Simulation summary

[HSE06@PBE] ordered ZnSe0.5Te0.5 (100) (Pmn21), 8.3-Å-thick slab: calculated min. direct gap = 2.999 eV; vs measured: bulk ZnSe0.5Te0.5 (alloy, F-43m): band gap = 2.3 eV
[revPBE] CoYC2 (010) (Amm2), 9.0-Å-thick slab: work function φ = 4.0 eV
[DFT-PBE] Mo3Al3Si2Ge (C2): volume per atom = 15 Å³/atom
[DFT-PBEsol] ordered Hf0.75Zr0.25O2 (Pmm2), yttrium replacing hafnium (Y_Hf) (site 2 of 2), on 1 of 6 sublattice sites (remark: doubtful): total spin magnetic moment of the cell = 0.292 μB, maximum atom-resolved spin moment = 0.024 μB
[PBE+D3(BJ)] Pt3S2Se4 (C2/m), phosphorus replacing sulfur (P_S), on 1 of 6 sublattice sites: substitution energy = 0.2 eV
[vdW-DF] NiCo2Fe3 (110) (P4/mmm), 8.0-Å-thick slab: net magnetization = 2.1 μ_B/atom
[EAM (force field)] PtAu (R-3m): volume per atom = 16 Å³/atom
[DFT (LDA)] ordered Ga0.2Al0.8P0.8As0.2 (Cm): direction-averaged hole mass mh (harmonic mean) = 0.286 m₀
[DFT (LDA)] wurtzite ZnO (P63mc), (11-20) surface, 4.9 Å film: ionization energy = 6.5 eV; vs measured: ZnO (P63mc): ionisation energy = 7.7 eV (hole-blocking layer, quoted as HOMO level)
[EAM (force field)] TiW4 (C2/m), (100) surface, 12.8 Å film: surface energy = 3.2 J/m^2
[r2SCAN+rVV10] CoP2 (P21/c), (010) surface, 8.3 Å film: calculated band gap Eg = 0.0 eV; vs measured: bulk CoP2 (P21/c): band gap = 0.34 eV (powder, temperature dependence of resistivity)
[DFT-PBE] ZrN, (10-10)-cut slab, thickness of about 8 Å, with substitution of the outermost Zr by Ta: density of states N(E) averaged over approximately EF ± 0.2 eV = 0.322 states/eV per atom
[DFT-PBEsol] ordered AlP0.5As0.5 (010) (Cm), 17.9-Å-thick slab: ionization energy = 5.5 eV
[PBE+D3(BJ)] WMo2NbTe8 (Pm): mass per unit volume = 8.427 g/cc, average nearest-neighbor distance ⟨dNN⟩ = 2.744 Å, cell parameter a = 6.387 Å, cell parameter along the b axis = 3.496 Å, lattice parameter c = 13.18 Å, lattice angle β of the conventional cell = 94.22 °
[rev-vdW-DF2] C (R-3m), 2D sheet, 2-layer slab: average nearest-neighbor distance ⟨dNN⟩ = 1.423 Å, vertical distance between the top and bottom atoms = 3.577 Å, mean interlayer d-spacing = 3.577 Å
[PBEsol+D3] orthorhombic ZnSiN2 (remark: doubtful: it includes the strain energy of another functional's geometry): ΔEf = -0.9 eV per atom